compound  symmetry  system  functional  result  lab value
O2S2Sc3  P-6m2, no. 187  -  r²SCAN with the coupling to phonons  Sommerfeld coefficient γ (r2SCAN, SOC-corrected where applicable) 5.23 mJ/(mol K²)  -
Ag3O4Sb  Pmn21, no. 31  -  DFT-HSE06  E_f -0.53 eV per atom  -
tantalum silicide TaSi2  I4/mmm, no. 139  -  DFT-PBEsol  E_f -0.51 eV per atom  TaSi2 (P6222): formation enthalpy -116.8 kJ/mol
V6O7  Fm-3m  -  DFT-r2SCAN  total magnetic moment per atom 0.00 μ_B/atom  -
ramsdellite MnO2  -  -  r²SCAN+U  shear modulus G 83 GPa; Young's modulus 211 GPa  -
magnesium scandium zirconium nitride MgSc2ZrN4  P4/mmm, no. 123  -  DFT-r2SCAN  shear modulus G 149 GPa; Young's modulus 361 GPa  -
KOsF6  R-3  -  PBE0  V/N 16.1 Å^3/atom  volume 15.14 Å³/atom (diffraction)
2H-BaNiO3  P63/mmc, no. 194  temperature: 900, bands: hse06, carriers: electrons, doping: 19  strained cells' stresses (r²SCAN+U)  longitudinal modulus M passed to AMSET 138 GPa  -
niobium oxide NbO2  P21/c, no. 14  -  optB86b-vdW  V/N 11.8 Å^3/atom  NbO2 (I41/a): volume 11.71 Å³/atom (diffraction)
hafnium aluminum carbide HfAl4C4  R-3m, no. 166  -  DFT-r2SCAN  E_f -0.39 eV per atom  -
CdGe4SeTe4  P3m1, no. 156  -  r²SCANh  E_f -0.14 eV per atom  -
intermetallic ZnAl3  Pm-3m, no. 221  -  DFT-r2SCAN  V/N 15.7 Å^3/atom  -
Li2NbO6Sb  R3, no. 146  -  DFT-r2SCAN  E_f -2.31 eV per atom  -
magnesium cadmium zinc antimonide MgCd2ZnSb4  P21, no. 4  -  DFT-HSE06  V/N 27.9 Å^3/atom  -
Nb6V3O11  P1  -  r²SCAN+U  E_f -2.42 eV per atom  -
lanthanum ruthenium arsenide LaRu2As2  I4/mmm, no. 139  -  anisotropic Eliashberg theory in r²SCAN  anisotropic Eliashberg Tc (r2SCAN) 6.9 K  superconducting temperature 7 K (the onset of the transition, by magnetic susceptibility, on a polycrystal)